Calculated properties

## tetragonal TiHfCN (P4mm, tetragonal)
PET-OMAD-S (machine-learned potential) results
elastic tensor component C44: 145.7 GPa
Poisson's ratio (Hill): 0.213
measured: TiHfCN (alloy, Fm-3m): Poisson's ratio 0.21 (sound velocity)

## tetragonal BaSrS₃ (I4₁md, tetragonal)
WC results
remark: doubtful: it includes the strain energy of another functional's geometry
enthalpy of mixing ΔH_mix from the I41md end members Ba₂S₃ and Sr₂S₃: 23.69 meV per atom

## WC-type tantalum mononitride, (11-20) surface, thickness t = 8.8 Å
LDA (VWN) results
electronic DOS in a window of about ±0.2 eV centered on the Fermi energy: 0.513 states/eV per atom

## orthorhombic germanium monoselenide, 2D form, number of layers: 4
LDA results
electron affinity (EA): 3.99 eV
measured: GeSe (Pnma): electron affinity 4.27 eV (ionisation energy less the band gap)

## orthorhombic MgY₂NiCu (Cmmm, orthorhombic)
GGA-PBEsol results
electronic DOS in a window of about ±0.4 eV centered on the Fermi energy: 0.778 states/eV per atom

## MgTiO₃ (magnesium metatitanate), 2D form
HSE results
calculated E_gap: 5.10 eV

## Sn2STe (R-3m), Cu substituting for Sn, 1 in 14
PET-OMAD-S (machine-learned potential) results
energy of substitution: 0.84 eV

## rhombohedral Rb₂Sn₂O₃ (R-3m, rhombohedral)
GGA-PBEsol results
remark: doubtful
relative permittivity ε_r (electronic contribution, averaged over directions): 5.246
static refractive index n(0) averaged over directions: 2.291

## monoclinic LaTaO4 (P21/c)
GGA-PBEsol results
mean atomic volume: 13.4 Å³ per atom
measured: volume 13.63 Å³/atom (diffraction)

## rhombohedral ordered Mg₀.₅Cd₀.₅Te (R3m, rhombohedral)
PET-OMAD-S (machine-learned potential) results
formation energy: -0.60 eV/atom

## PbSO₃ (lead(II) sulfite), 2D form
HSEsol results
IP: 6.58 eV

## Co2PdNi (Pmmm)
GGA-PBEsol results
electronic DOS in a window of about ±0.2 eV centered on the Fermi energy: 1.162 states/eV per atom
Fermi-surface average of v_F: 2.677 10⁵ m/s
spin polarization near E_F: -76.22 %
maximum local spin moment: 1.758 Bohr magnetons

## monoclinic ordered NiGe₀.₅Si₀.₅ (P2₁/m, monoclinic), (0 0 1) surface, thickness t = 11.3 Å
MACE-MPA-0 (machine-learned potential) results
γ_surf: 1.30 J/m2

## In2GaP2As (P3m1), Pb substituting for In (site 4 of 4), 1 in 12
GGA-PBEsol results
calculated occupied-unoccupied gap: 0.000 eV

## trigonal WTaSe₂Te₂ (P3m1, trigonal), Cl-on-Se substitution (Cl(Se)) (next to 3 W), 1 in every 8 substituted
PET-OMat-S (machine-learned potential) results
remark: doubtful: it includes the strain energy of another functional's geometry
energy of substitution: 0.55 eV

## InGaSe2 (P4/mmm), neutral Se vacancy (next to 2 Ga and 4 In), 32-atom cell
r²SCAN results
electronic DOS in a window of about ±0.4 eV centered on the Fermi energy: 0.304 states/eV per atom